[r²SCAN+rVV10] Al2TeS2 [I41md]: mean atomic volume = 25.2 Å3/atom
[r²SCAN+rVV10] tetragonal Th₂ZnP₂O₂ [#115]: mean atomic volume = 17.9 Å3/atom
[r²SCAN+rVV10] trigonal TlZrSe₂ [#164]: mean atomic volume = 25.5 Å3/atom
[r²SCAN+rVV10] Rb2In2S5 [C2/c]: mean atomic volume = 30.7 Å3/atom
[r2SCAN] Pt2GeSb [Pmmn]: mean atomic volume = 19.0 Å3/atom
[optB86b-vdW] orthorhombic TlBiO₂Cl₂ [#51], spin-restricted: mean atomic volume = 17.8 Å3/atom
[r2SCAN] trigonal Pb₃ZnGe₄SiO₁₄ [#143]: mean atomic volume = 13.4 Å3/atom
[LDA] tetragonal LaIr₂Ga₂ [#129]: mean atomic volume = 18.1 Å3/atom
[r²SCAN+rVV10] Li6WN4 [P42/nmc]: mean atomic volume = 9.7 Å3/atom
[r2SCAN] trigonal Y₂UO₆ [#164]: mean atomic volume = 12.8 Å3/atom
[r2SCAN] orthorhombic AcAuAl [#62]: mean atomic volume = 25.1 Å3/atom
[PBEsol] orthorhombic TmRhSb [#62]: mean atomic volume = 20.1 Å3/atom
[r2SCAN] tetragonal ThNiCuGe₂ [#119]: mean atomic volume = 17.1 Å3/atom
[r2SCAN] CrTi6S8 [Pm]: mean atomic volume = 16.2 Å3/atom
[r2SCAN] orthorhombic CuGaCl₄ [#20]: mean atomic volume = 25.5 Å3/atom [observed: CuGaCl4 (P-42c): volume = 24.90 Å³/atom (288 K, diffraction)]
[r2SCAN] tetragonal HfV₂Ga₄ [#139]: mean atomic volume = 15.3 Å3/atom
[LDA] NaSrPd4 [Cmmm]: mean atomic volume = 19.2 Å3/atom
[r²SCAN+rVV10] trigonal Cs₆PdAu₂ [#162]: mean atomic volume = 65.2 Å3/atom
[PBEsol] tetragonal Ba₃Mg₂ [#127]: mean atomic volume = 45.1 Å3/atom
[r²SCAN+rVV10] tetragonal TlCuBrCl₂ [#140]: mean atomic volume = 23.9 Å3/atom
[r2SCAN] orthorhombic BaSi₂P₂ON₆ [#31]: mean atomic volume = 12.2 Å3/atom
[r2SCAN] rhombohedral W₂CO₂ [#166]: mean atomic volume = 11.3 Å3/atom
[r²SCAN+rVV10] tetragonal ThGeSe [#139]: mean atomic volume = 24.0 Å3/atom
[r2SCAN] Ta3N5 [Cmcm]: mean atomic volume = 12.8 Å3/atom [observed: volume = 12.82 Å³/atom (diffraction)]